Calculated properties

When the monoclinic silver carbonate (0 0 1) surface (10.0 Å thin film) is calculated with RPBE (remark: doubtful: it includes the strain energy of another functional's geometry), the E_surf is 0.2 J/m^2.
When Ge2Bi2SeSTe3 (Cm) is calculated with SevenNet-0 (machine-learned potential), the average volume per atom is 31 Å3/atom.
When neutral antisite niobium on the hafnium sublattice (site 1 of 3) in monoclinic NbHf₃S₈ (P2/m) (24-site supercell) is calculated with PBE+D3(BJ), the DOS within ~0.4 eV of EF is 0.356 states/eV per atom.
We ran DFT (r2SCAN) on the neutral strontium vacancy (next to 6 Te) in hexagonal Sr₃SeTe₂ (P6̄m2) (24-atom supercell, referenced to the pure elements) and found that its formation energy E_f is 6.1 eV.
We ran HSE06@PBE on the orthorhombic ZnMg₂O₃ (0 1 0) surface (Immm) (8.5 Å thin film) and found that its theoretical Eg (direct) is 4.222 eV.
When the neutral carbon vacancy (next to 4 Nb) in trigonal NbSiC₂ (P3m1) (32-atom supercell, referenced to the pure elements) is calculated with PET-OMAD-S (machine-learned potential), the formation energy E_f is 0.6 eV.
We ran DFT-PBE on Pd substituting for Cu (next to 4 Cu and 8 Ni) in Ni4MnCu3 (I4/mmm) (8.33% Pd) (remark: doubtful) and found that its DOS within ~0.4 eV of EF is 0.912 states/eV per atom and its spin polarization near the Fermi level is -22.28 %.
When neutral antisite germanium on the silicon sublattice (site 1 of 5) in monoclinic ordered Ge₀.₃₇₅Si₀.₆₂₅ (Cm) (32-site supercell) is calculated with GFN1-xTB (tight binding), the theoretical largest energy gap near the Fermi level is 0.259 eV and the theoretical HOMO-LUMO energy gap ΔEHL is 0.259 eV.
When monoclinic VWS₄ (C2/m) is calculated with PBE+D3(BJ), the average volume per atom is 17 Å3/atom.
We ran DFT-PBEsol on the neutral chlorine self-interstitial in tetragonal SnCs₂BrClI₄ (I4mm) (36-site supercell) (remark: doubtful: the moment doesn't fit the electron count, so bands are partly filled on this k-mesh) and found that its theoretical largest energy gap near the Fermi level is 0.473 eV and its theoretical HOMO-LUMO energy gap ΔEHL is 0.000 eV.
When the triclinic ordered Ga₀.₂Al₀.₈As₀.₂Sb₀.₈ (0 1 0) surface (P1) (4.3 Å thin film) is calculated with DFT-PBE, the E_surf is 0.4 J/m^2.
When undoped MgCl2 (R-3m) is measured, the band gap is 7.5 eV (estimated from Cl K X-ray emission and absorption spectra). When selenium incorporated on the chlorine sublattice in α-magnesium chloride (R3̄m) (doped with 6.25% selenium and biaxially strained by +2% in the (0001) plane) is calculated with PBEsol+D3(BJ), the theoretical largest energy gap near the Fermi level is 3.807 eV and the theoretical HOMO-LUMO energy gap ΔEHL is 0.000 eV.
As measured, PbTe (Fm-3m) has an ionisation energy of 4.9 eV (photoemission threshold). We ran PW91 on the rock-salt lead telluride (0 0 1) surface (12.9 Å thin film) (remark: doubtful: the k-points may have missed a band edge, or a crossing of bands) and found that its VBM depth below vacuum is 4.5 eV.
When a sheet of HfSnS3Se is calculated with DFT (r2SCAN), the a is 3.687 Å, the b lattice parameter is 12.89 Å, the ⟨dNN⟩ is 2.566 Å, the z_max − z_min of the atomic positions is 3.218 Å, the average distance between Sn and its 6 nearest neighbours is 2.610 Å and the average distance between Hf and its 6 nearest neighbours is 2.590 Å.
When orthorhombic GaPtCa (Pnma) is calculated with DFT (LDA), the DOS within ~0.4 eV of EF is 0.538 states/eV per atom.
We ran PBE+D3(BJ) on the neutral tantalum vacancy in hexagonal tantalum diselenide (P6₃/mmc) (24-site supercell) and found that its mean radial shift ⟨Δr⟩ of the defect's first neighbours (negative if inward) is 0.030 Å and its largest host-atom relaxation distance is 0.095 Å.
When the orthorhombic ordered NiGe₀.₅Si₀.₅ (0 1 0) surface (Pmc2₁) (16.9 Å thin film) is calculated with DFT-PBEsol, the ⟨dNN⟩ is 2.284 Å, the film thickness measured between the outermost atomic centers is 15.43 Å and the separation of the closest pair of atoms is 2.214 Å.
We ran DFT-PBEsol on the (111) surface of Cu2O (Pn-3m) (4.8 Å film) (remark: doubtful: it includes the strain energy of another functional's geometry) and found that its E_surf is 1.1 J/m^2.
When the orthorhombic CuNiCo (1 1 0) surface (Imm2) (10.1 Å thin film) is calculated with revPBE, the DOS within ~0.2 eV of EF is 1.073 states/eV per atom, the spin polarization near the Fermi level is -72.70 % and the maximum spin magnetic moment on a single atom is 1.819 μ_B.
When the (11-20) surface of CdZn3S4 (P3m1) (5.9 Å film) is calculated with PET-OMat-S+D3(BJ) (machine-learned potential), the E_surf is 0.6 J/m^2.
We ran rev-vdW-DF2 on orthorhombic Ti₃CN₂ (Cmmm) (remark: doubtful: it includes the strain energy of another functional's geometry) and found that its formation enthalpy is -1.7 eV atom⁻¹.
We ran DFT-PBEsol on the (110) surface of WMo6 (C2/m) (12.9 Å film) and found that its electron work function is 4.4 eV.
We ran DFT-PBE on the orthorhombic Ga₃NAs₂ (1 0 0) surface (Imm2) (5.7 Å thin film) and found that its ⟨dNN⟩ is 2.124 Å, its film thickness measured between the outermost atomic centers is 4.500 Å and its separation of the closest pair of atoms is 1.887 Å.
We ran DFT-PBEsol on the tetragonal Ru₂SrAs₂ (1 0 0) surface (I4/mmm) (4.2 Å thin film) and found that its ⟨dNN⟩ is 2.523 Å, its film thickness measured between the outermost atomic centers is 2.805 Å and its separation of the closest pair of atoms is 2.355 Å.